According to DFT-PBEsol, LuSc₂S₃ (P-3m1) has a ΔEf of -2.0 eV per atom.
At the PET-MAD-S 1.6 (machine-learned potential) level, NaGaAs (C2/m) (remark: without LO-TO splitting) shows a highest phonon wavenumber at q = 0 (without LO–TO splitting) of 262 cm⁻¹.
At the PET-MAD-S 1.6 (machine-learned potential) level, CuNbO₃ (C2/m) shows a mean atomic volume of 14 Å³/atom. In the lab, it shows a volume of 13.54 Å³/atom (diffraction).
According to DFT-HSE06, InGa₅ScP₇ (R3m) has a mean atomic volume of 22 Å³/atom.